- Ta2NbPS10 in Pmm2, at 0.5 GPa: LDA (remark: doubtful: the cell's symmetry or starting geometry may have kept it from a lower structure) volume 20.8 Å³ per atom
- CdI2-type SnSe$_2$: PBE+D3(BJ) volume 25.6 Å³ per atom [observed: volume 25.64 Å³/atom (diffraction)]